crystal, symmetry, system, theory, calculated E_g (direct) [eV], experimental value
K2ClBr, R-3m, +0.5% biaxial strain in the (0001) plane, GW (G₀W₀@PBE), 7.289, -
zinc blende SiGe, -, -, GW (G₀W₀@PBEsol), 2.418, -
Hf2ZrTiO8, C222, +1.6% [001] uniaxial strain, revTPSS, 3.100, -
Ba2ScTaO6, Pmm2, -, DFT (LDA), 1.224, "Ba2ScTaO6 (Fm-3m): band gap = 4.66 eV (powder, diffuse reflectance)"